First-principles data

Calculations on monoclinic cadmium zinc oxide (CdZn<sub>2</sub>O<sub>3</sub>) (Cc, #9) with r2SCAN yield a r2SCAN electronic dielectric constant of 5.57.
Calculations on YZnPO (R-3m) with r2SCAN yield a r2SCAN electronic dielectric constant of 7.65.
Calculations on β-GeS2 (P21/c) with r2SCAN yield a r2SCAN electronic dielectric constant of 4.61.
Calculations on cubic silver tantalum sulfide (Ag<sub>3</sub>TaS<sub>4</sub>) (P-43m, #215) with r2SCAN yield a r2SCAN electronic dielectric constant of 4.41.
In experiments on CaTiO3 (Pnma), the electronic permittivity is 6 (300 K). With r2SCAN, we obtain for tetragonal CaTiO3 (I4/mcm) a r2SCAN electronic dielectric constant of 5.65.
With r2SCAN, we obtain for orthorhombic CaAgAsO<sub>4</sub> (Cmcm, #63) a r2SCAN electronic dielectric constant of 3.50.
Calculations on double perovskite La<sub>2</sub>MgTiO<sub>6</sub> with r2SCAN yield a r2SCAN electronic dielectric constant of 4.81.
With r2SCAN, we obtain for tetragonal CuHg<sub>2</sub>BS<sub>4</sub> (I-4, #82) a r2SCAN electronic dielectric constant of 10.07.
With r2SCAN, we obtain for orthorhombic potassium niobium oxide (KNb<sub>3</sub>O<sub>8</sub>) (Cmcm, #63) a r2SCAN electronic dielectric constant of 3.88.
With r2SCAN, we obtain for monoclinic Ag<sub>2</sub>HgSiTeS<sub>3</sub> (Cm, #8) a r2SCAN electronic dielectric constant of 7.83.
Calculations on monoclinic Bi<sub>4</sub>Sb<sub>2</sub>S<sub>9</sub> (C2/c, #15) with r2SCAN yield a r2SCAN electronic dielectric constant of 10.02.
With r2SCAN, we obtain for monoclinic ordered Mg<sub>0.8</sub>Zn<sub>0.2</sub>O (C2/m, #12) a r2SCAN electronic dielectric constant of 3.28.
Calculations on monoclinic Cu<sub>2</sub>Ga<sub>2</sub>Se<sub>3</sub>S (C2, #5) with r2SCAN yield a r2SCAN electronic dielectric constant of 8.82.
Calculations on monoclinic titanium bromide (TiBr<sub>4</sub>) (P2<sub>1</sub>/c, #14) with r2SCAN yield a r2SCAN electronic dielectric constant of 3.44.
With r2SCAN, we obtain for calcite-type InBO<sub>3</sub> a r2SCAN electronic dielectric constant of 3.42.
Calculations on thiogallate-type CdAl<sub>2</sub>Se<sub>4</sub> with r2SCAN yield a r2SCAN electronic dielectric constant of 5.52.
Calculations on cubic lithium protactinium oxide (LiPa<sub>3</sub>O<sub>8</sub>) (Pm-3m, #221) with r2SCAN yield a r2SCAN electronic dielectric constant of 5.37.
Calculations on SrAs2O4 (C2/m) with r2SCAN yield a r2SCAN electronic dielectric constant of 3.53.
Calculations on orthorhombic LiWO<sub>2</sub>(AsO<sub>4</sub>) (Pna2<sub>1</sub>, #33) with r2SCAN yield a r2SCAN electronic dielectric constant of 3.70.
With r2SCAN, we obtain for rhombohedral Bi<sub>2</sub>GeS<sub>4</sub> (R-3m, #166) a r2SCAN electronic dielectric constant of 15.66.
Calculations on SbSiTe3 (R-3) with r2SCAN yield a r2SCAN electronic dielectric constant of 15.54.
When AgGaTe2 (I-42d) is measured, the electronic permittivity is 11.86 (chalcopyrite, in the basal plane). Calculations on tetragonal silver gallium telluride (AgGaTe<sub>2</sub>) (I-42d, #122) with r2SCAN yield a r2SCAN electronic dielectric constant of 9.95.
With r2SCAN, we obtain for Cs2RbYBr6 (Fm-3m) a r2SCAN electronic dielectric constant of 2.64.
With r2SCAN, we obtain for TiV2O7 (Pa-3) a r2SCAN electronic dielectric constant of 4.86.
With r2SCAN, we obtain for trigonal ordered CdSe<sub>0.5</sub>S<sub>0.5</sub> (P3m1, #156) a r2SCAN electronic dielectric constant of 5.90.
With r2SCAN, we obtain for tetragonal Cu<sub>2</sub>MgSiSe<sub>4</sub> (I-4, #82) a r2SCAN electronic dielectric constant of 7.36.
With r2SCAN, we obtain for CuAlSeS (I212121) a r2SCAN electronic dielectric constant of 6.46.
Calculations on hexagonal InGaO3 (P63/mmc) with r2SCAN yield a r2SCAN electronic dielectric constant of 4.09.
Calculations on Ca3MgO4 (Cmmm) with r2SCAN yield a r2SCAN electronic dielectric constant of 3.48.
When KTaO3 (Pm-3m) is measured, the electronic permittivity is 4.3 (single crystal, infrared reflectivity). Calculations on KTaO3 (Pm-3m) with r2SCAN yield a r2SCAN electronic dielectric constant of 4.91.
Calculations on orthorhombic lanthanum gallium oxide (La<sub>2</sub>Ga<sub>4</sub>O<sub>9</sub>) (Pbam, #55) with r2SCAN yield a r2SCAN electronic dielectric constant of 3.89.
With r2SCAN, we obtain for rhombohedral CaAl<sub>2</sub>As<sub>2</sub>O<sub>7</sub> (R32, #155) a r2SCAN electronic dielectric constant of 3.03.